Simulation summary

## Ti-doped layered hexagonal Al0.67Sc0.33N with charge-compensating cation vacancies (Ti on 12.5%, vacancies on 4.17% of cation sites), layers held flat, fully relaxed, single Al24Sc16Ti6N48 SQS
r2SCAN results
remark: not checked against measurements
lattice parameter a: 3.472 Å
lattice constant c: 4.293 Å

## Yb-doped layered hexagonal GaN (4.17% of cation sites, layers held flat), fully relaxed, single Ga46Yb2N48 SQS
LDA results
remark: not checked against measurements
lattice parameter a: 3.306 Å
lattice constant c: 4.660 Å

## polar orthorhombic (space group No. 29) ZrO2 co-substituted with Gd (6.25% of cation sites) and Ge (3.12% of cation sites) plus compensating O-site vacancies (1.56% of O sites), fully relaxed, single Zr29Gd2GeO63 SQS
r2SCAN results
remark: not checked against measurements
lattice parameter a: 5.291 Å
b: 5.097 Å
lattice constant c: 5.126 Å

## IrHfGe (space group Pnma), lattice parameters b < a < c
r2SCAN results
lattice parameter a: 6.511 Å
lattice constant b: 4.022 Å
lattice parameter c: 7.530 Å
experiment: a = 6.49, b = 4.014, c = 7.52 Å (polycrystal, 295 K, powder XRD, on the paper's own axes)

## rutile TiO2 with 2 Al for Ti and 1 O vacancy in 16 formula units, lowest arrangement found, (101) film at -1% biaxial strain, space group P1, the ideal rutile cell's axes
LDA results
remark: not checked against measurements; the rutile cell can't hold a distortion that may lower it; for one orientation of the dopants
lattice parameter a: 4.514 Å
lattice constant b: 4.491 Å
lattice parameter c: 2.920 Å
V/Z: 29.59 Å^3
greatest deviation of any interaxial angle from 90°: 1.0 °

## Yb-doped layered hexagonal AlN (8.33% of cation sites, layers held flat), fully relaxed, single Al44Yb4N48 SQS
r2SCAN+rVV10 results
remark: not checked against measurements
lattice parameter a: 3.343 Å
lattice constant c: 4.221 Å

## wurtzite AlN alloyed with Zn and Ti at 16.7% and 16.7% of the cation sites, respectively, (0001) film, ε_xx = ε_yy = +3%, single SQS cell (Al32Zn8Ti8N48)
PBEsol results
remark: not checked against measurements
lattice parameter a: 3.263 Å
lattice constant c: 4.878 Å

## polar orthorhombic (Pca21) HfO2 with Mg on 3.12% of the cation sites and compensating vacancies on 1.56% of the O sites, (111) film at -3% biaxial strain, one quasi-random Hf31MgO63 cell
r2SCAN results
remark: not checked against measurements
lattice parameter a: 5.171 Å
b: 4.984 Å
lattice constant c: 5.024 Å

## wurtzite GaN with Sc on 4.17% of the cation sites, stress-free, one quasi-random Ga46Sc2N48 cell
PBEsol results
lattice parameter a: 3.196 Å
lattice constant c: 5.194 Å

## wurtzite AlN alloyed with Ga and La at 12.5% and 12.5% of the cation sites, respectively, fully relaxed, single Al36Ga6La6N48 SQS
PBEsol results
remark: not checked against measurements
lattice parameter a: 3.222 Å
lattice constant c: 5.163 Å

## zinc- and oxygen-doped cubic rocksalt Al0.75Sc0.25N (2.08% of cation sites and 2.08% of anion sites, respectively), fully relaxed, single Al35Sc12ZnN47O SQS
LDA results
remark: not checked against measurements
lattice parameter a: 4.141 Å

## HfO2 in the polar orthorhombic (Pca2₁) phase with anion-site N (3.12%) and compensating vacancies on 1.56% of the O sites, (111) thin film biaxially strained by +2%, Hf32O61N2 simulation cell
r2SCAN+rVV10 results
remark: not checked against measurements
lattice parameter a: 5.285 Å
b: 5.063 Å
lattice constant c: 5.090 Å

## anatase TiO2 with 1 Ba for Ti and 2 Ta for Ti in 8 formula units, lowest arrangement found, stress-free, space group P2, the ideal anatase cell's axes a ≤ b
PBEsol results
remark: not checked against measurements
lattice parameter a: 3.828 Å
lattice constant b: 3.828 Å
lattice parameter c: 10.900 Å
V/Z: 39.94 Å^3
greatest deviation of any interaxial angle from 90°: 0.2 °

## rock-salt Al0.67Sc0.33N co-doped with 2.08 at.% Ca and 2.08 at.% Hf (cation basis), fully relaxed, single Al30Sc16HfCaN48 SQS
r2SCAN results
remark: not checked against measurements
lattice parameter a: 4.251 Å

## Cu2Sc (space group I4/mmm)
r2SCAN results
lattice parameter a: 3.2691 Å
lattice parameter c: 8.3282 Å

## anatase TiO2 with 6 Zr for Ti in 8 formula units, one quasi-random cell, stress-free, space group P-1, the ideal anatase cell's axes a ≤ b
r2SCAN+rVV10 results
remark: not checked against measurements
lattice parameter a: 3.942 Å
lattice constant b: 3.945 Å
lattice parameter c: 10.425 Å
V/Z: 40.53 Å^3
greatest deviation of any interaxial angle from 90°: 1.0 °